Computed values

1. TaW₂N₃ (space group P6̄m2): PET-OMat-S (machine-learned potential) V/N 10.6 Å³/atom
2. Cd₃HgSTe₃ (space group Ima2): LDA V/N 30.4 Å³/atom
3. Cu (space group Fm-3m): r2SCAN V/N 11.5 Å³/atom; vs measured: volume = 11.81 Å³/atom (diffraction)
4. β-Fe2PO5 (space group I41/amd): PBEsol V/N 11.1 Å³/atom; vs measured: volume = 11.13 Å³/atom (17 K, diffraction)
5. SnSi₁₁ (space group R3), +1.5% equibiaxial strain in (0001): LDA V/N 21.1 Å³/atom
6. YLuTa2O8 (space group C2): MACE-MPA-0 (machine-learned potential) V/N 12.3 Å³/atom
7. MoNiP (space group P6̄2m): PET-OMat-S (machine-learned potential) V/N 12.3 Å³/atom; vs measured: volume = 12.24 Å³/atom (diffraction)
8. LiBiS2 (space group R-3m): PBEsol V/N 20.8 Å³/atom
9. Co₂PtNiSi₄ (space group Pm), [010] axis strained uniaxially by -1.2%: SevenNet-l3i5 (machine-learned potential) V/N 12.8 Å³/atom
10. ordered ZnSe₀.₅Te₀.₅ (space group P3m1), -1% equibiaxial strain in (112̄0): PBE+D3 V/N 26.1 Å³/atom
11. TaW₂Mo (space group C2/m), C2/m-ordered, unlike-pair fraction 44%: PBEsol V/N 16.0 Å³/atom
12. WAl5 (space group P6322): PET-OMat-S (machine-learned potential) V/N 15.4 Å³/atom
13. KLaZr2O6 (space group Pmm2): SevenNet-l3i5 (machine-learned potential) V/N 14.8 Å³/atom
14. MnSeTe (space group P2₁/c), [001] axis strained uniaxially by +2.4%: PBEsol V/N 19.9 Å³/atom
15. Al₃BAs₄ (space group R3m): PET-OMAD-S (machine-learned potential) V/N 20.6 Å³/atom
16. ordered In₀.₂₅Ga₀.₇₅As (space group Cm), +1.6% equibiaxial strain in (100): PBE V/N 26.0 Å³/atom